Computed values

When triclinic YPSe$_{4}$ in No. 2 (at 0.5 GPa) is calculated with rVV10, the mean atomic volume is 26.7 Å^3/atom.
When Hf2CAs in R3m is calculated with DFT-PBEsol, the lowest optical phonon frequency at Γ (imaginary shown as negative) is 136.3 1/cm, the phonon-limited basal-plane resistivity at 300 K is 40.37 μΩ-cm, the c-axis electron-phonon resistivity at 300 K is 54.25 μΩ-cm, the λ$_{e}$-ph is 1.065 and the electron mean free path at 300 K is 2.794 nm.
When Mo3S5Se in P3m1 is calculated with GFN1-xTB (tight binding) (remark: doubtful: it relaxed to a cell whose proportions differ from the given one's by over 8%), the lowest optical phonon frequency at Γ (imaginary shown as negative) is 20.54 1/cm.
We ran DFT-PBEsol on tetragonal Pt$_{8}$Ni$_{2}$ZnHg in No. 139 and found that its lowest optical phonon frequency at Γ (imaginary shown as negative) is 54.48 1/cm.
When orthorhombic Ag$_{2}$SOH$_{2}$ in No. 31 is calculated with rev-vdW-DF2, the orientationally averaged effective hole mass (harmonic average) is 0.742 mₑ.
We ran AM05 on BaCa4Cd in P4/mmm (+3% biaxial strain in the (001) plane, other dimensions held) (remark: without LO-TO splitting) and found that its highest optical phonon frequency at Γ is 167 1/cm.
When WMoSe4 in R3m is calculated with GW (G0W0@HSE06), the computed VBM–CBM gap is 1.58 eV. Measurements on Mo0.5W0.5Se2 (monolayer, P63/mmc) find an optical gap of 1.65 eV (monolayer, 12 K, photoluminescence).
When cubic MnZn$_{3}$Se$_{4}$ in No. 215 is calculated with revTPSS, the maximum local spin moment is 4.114 μB.
We ran optB88-vdW on orthorhombic AlB$_{2}$N$_{3}$ in No. 44 (+2% biaxial strain in the (010) plane, other dimensions held) and found that its computed minimum direct band gap is 3.615 eV.
When tetragonal HfSb$_{2}$ in No. 129 is calculated with DFT-r2SCAN, the density of electronic states g(E) within roughly 0.2 eV on either side of the Fermi level is 0.353 states/eV per atom, the directionally averaged bare plasma frequency is 4.393 eV, the intraband plasma energy for polarisation parallel to the basal plane is 5.130 eV, the Drude plasma energy ħω_p along the c axis is 2.293 eV, the ρ$_{0λ}$ averaged over transport directions is 18.61 10⁻¹⁶ Ω m² and the ab-plane ρ × λ is 14.24 10⁻¹⁶ Ω m².
When Cs2Na2Cd2Te3Se in C2 is calculated with DFT-r2SCAN (remark: without LO-TO splitting), the highest optical phonon frequency at Γ is 227 1/cm.
We ran DFT-HSE06 on tetragonal VNb$_{2}$W$_{3}$ in No. 123 and found that its K$_{0}$ is 252 GPa.
When tetragonal BaAg$_{2}$As$_{2}$ in No. 139 (on the lattice of BaAg2Si2) is calculated with DFT-PBEsol, the lowest optical phonon frequency at Γ (imaginary shown as negative) is -66.95 1/cm.
We ran DFT-HSE06 on orthorhombic MoCoRh$_{5}$Pb in No. 47 and found that its computed VBM–CBM gap is 0.00 eV.
We ran DFT-r2SCAN on orthorhombic GaAl$_{2}$Sb$_{3}$ in No. 36 and found that its lowest optical phonon frequency at Γ (imaginary shown as negative) is 45.59 1/cm, its lattice thermal conductivity at 300 K, averaged over x, y and z is 31.79 W/(m·K) and its directionally averaged lattice thermal conductivity at 300 K without isotope scattering is 32.41 W/(m·K).
We ran DFT-PBEsol on Mn2RhB2 in Cmmm and found that its formation energy from the elements is -0.38 eV atom⁻¹.